DFT results

MACE-MPA-0 (machine-learned potential) gives Pd$_5$NiSi$_3$ in Amm2 a formation energy of -0.62 eV per atom. LDA predicts that BeZnS$_2$ in P$\bar{6}$m2 has a formation energy of -0.69 eV per atom. PBE+D3(BJ) predicts that InGaSbAs in R3m has a formation energy of -0.06 eV per atom. PET-OMAD-S (machine-learned potential) predicts that Ti3Ta3Al2C4 in P3m1 has a formation energy of -0.77 eV per atom. In experiments on Si3N4 (P63/m), the formation enthalpy is -828 kJ/mol, or -1.226 eV/atom (powder, 298.15 K, fluorine combustion calorimetry). TPSS predicts that β-trisilicon tetranitride (input structure in space group P63/m) (remark: doubtful: it includes the strain energy of another functional's geometry) has a formation energy of -1.17 eV per atom. PBEsol gives NbZrO4 in P-4m2 a formation energy of -2.97 eV per atom. rSCAN predicts that Pb$_3$WS$_6$ in Fm$\bar{3}$m (remark: doubtful: it includes the strain energy of another functional's geometry) has a formation energy of -0.18 eV per atom. LDA predicts that Ge$_2$Mg$_2$SeTe$_3$ in P4/mmm has a formation energy of -0.49 eV per atom. LAK predicts that Cd$_6$S$_5$Te in P3m1 (remark: doubtful: it includes the strain energy of another functional's geometry) has a formation energy of -0.84 eV per atom. PET-MAD-S 1.6 (machine-learned potential) predicts that Cu$_3$Al$_3$N$_2$F$_6$ in P$\bar{4}$m2 has a formation energy of -1.88 eV per atom. PBEsol gives LiZn$_2$Al$_2$ in P4/nmm a formation energy of 0.02 eV per atom. PBEsol gives a 2D slab of GeBiSbTe4 a formation energy of -0.11 eV per atom. PBEsol gives PtAg$_5$ in P$\bar{3}$m1 a formation energy of -0.01 eV per atom. AM05 predicts that SnSi$_5$Ge$_6$ in C2 has a formation energy of 0.04 eV per atom. PBEsol predicts that SnPbSSe in R3m has a formation energy of -0.49 eV per atom. revPBE+D3(BJ) predicts that In$_2$NSb in R$\bar{3}$m (remark: doubtful: it includes the strain energy of another functional's geometry) has a formation energy of 0.30 eV per atom. PBEsol predicts that ScGaAl$_2$O$_6$ in R3 (remark: doubtful: it includes the strain energy of another functional's geometry) has a formation energy of -2.93 eV per atom. RPBE gives GeSn$_3$O$_8$ in P3 a formation energy of -1.12 eV per atom. optB88-vdW gives ZrSn$_4$S$_8$Se$_2$ in P3m1 (remark: doubtful: it includes the strain energy of another functional's geometry) a formation energy of -0.67 eV per atom. optB86b-vdW gives MnCoSn in P63/mmc (remark: doubtful: it includes the strain energy of another functional's geometry) a formation energy of 0.03 eV per atom. RPBE predicts that ZrSiC2 in P3m1 (remark: doubtful: it includes the strain energy of another functional's geometry) has a formation energy of -0.05 eV per atom. PBE gives GaNbCGe in P3m1 (remark: doubtful: it includes the strain energy of another functional's geometry) a formation energy of 0.56 eV per atom. r2SCAN+rVV10 predicts that IrNi$_3$Ge$_2$Si$_2$ in Pm (remark: doubtful: it includes the strain energy of another functional's geometry) has a formation energy of -0.43 eV per atom. PBE gives Hf$_2$GeSiO$_8$ in I$\bar{4}$ (remark: doubtful: it includes the strain energy of another functional's geometry) a formation energy of -2.84 eV per atom. LDA gives GeBi2In2Te7 in P-3m1 (remark: doubtful: it includes the strain energy of another functional's geometry) a formation energy of -0.14 eV per atom. PBE predicts that Au$_2$CuSn in P$\bar{6}$m2 has a formation energy of 0.01 eV per atom. PBEsol predicts that Zn4S3Se in Cmmm has a formation energy of -0.50 eV per atom. PBE gives Ag$_2$TaSbO$_6$ in R$\bar{3}$ a formation energy of -1.46 eV per atom. SevenNet-0 (machine-learned potential) gives KLaHf$_2$O$_6$ in Amm2 a formation energy of -3.33 eV per atom. SevenNet-l3i5 (machine-learned potential) gives CoNiCuAl in I$\bar{4}$m2 a formation energy of -0.26 eV per atom. Measurements on HfO2 (phase not stated) find a formation enthalpy of -1113.7 kJ/mol. PBE gives rutile hafnium(IV) oxide a formation energy of -3.60 eV per atom. TPSS predicts that MoTaTe$_4$ in P$\bar{6}$m2 (remark: doubtful: it includes the strain energy of another functional's geometry) has a formation energy of -0.28 eV per atom.